Simulation summary

| formula | space group | case | method | calculated band gap [eV] | observed |
|---|---|---|---|---|---|
| GaInO3 | R-3 | (0001) surface plane, 14.0 Å thick film | HSE06@PBE | 3.5 | bulk GaInO3 (β-Ga2O3 type, C2/m): band gap 3.3 eV (approximate) |
| NbSnPtS6 | Cm | sheet, 2 layers | PBE+D3(BJ) | 0.0 | - |
| Si2GeN4 | P21/m | (010) surface plane, 7.5 Å thick film | rSCAN | 1.2 | - |
| GaAlO3 | R3m | - | PBE+D3(BJ) | 1.9 | GaAlO3 (alloy, R-3c): band gap 6.45 eV (film, XPS energy-loss onset) |
| Sc2GaN3 | I4/mmm | - | PW91 | 0.4 | - |
| LiBGeO4 | I-4 | - | RPBE | 4.6 | - |
| NiCoMn2 | Pmmm | - | DFT-r2SCAN | 0.0 | - |
| Ta2Nb2CN3 | P3m1 | - | TPSS | 0.0 | - |
| ordered W0.5Mo0.5S2 | Pmma | freestanding sheet, number of layers: 2 | DFT-HSE06 | 1.8 | W0.5Mo0.5S2 (alloy, P63/mmc): band gap 2.2 eV (1 layer, 300 K, scanning tunnelling spectroscopy) |
| SnSSe | C2/m | freestanding sheet, layer count 1 | PBE+D3(BJ) | 0.8 | SnSSe (alloy, P-3m1): band gap 1.59 eV (nanostructure, diffuse reflectance) |
| TiO2(B) | C2/m | (100) surface, 17.3 Å film | PBEsol+U | 3.2 | TiO2 (TiO2 (B), C2/m): band gap 3.0 eV (n-type) |
| hcp zinc | - | (0001) surface plane, 12.0 Å thick film | DFT-PBEsol | 0.0 | bulk Zn (P63/mmc): band gap 0 eV (a metal, no gap) |